Calculations on In$_{3}$P$_{2}$As (Imm2, No. 44) with DFT-PBEsol (remark: doubtful: the gap is so narrow that the bands may be inverted) yield an electron effective mass of 0.02 m_e.
Calculations on ordered W$_{0.75}$Mo$_{0.25}$Te$_{2}$ (Pmm2, No. 25) ((010)-plane biaxial strain: +3%, cell clamped out of plane) with DFT-PBE yield a hole mass (harmonic mean over directions) of 1.099 m_e.
Calculations on NiGa$_{2}$S$_{4}$ (C2/m, No. 12) (under uniaxial strain of +1.5% in the [010] direction) with DFT (LDA) yield a theoretical band gap of 0.0 eV. When unstrained NiGa2S4 (P-3m1) is measured, the band gap is 1.6 eV (0 K, indirect absorption edge against temperature).
With PET-OMat-S (machine-learned potential), we obtain for LaAu2 (P6/mmm) a volume of 25 Å³/atom.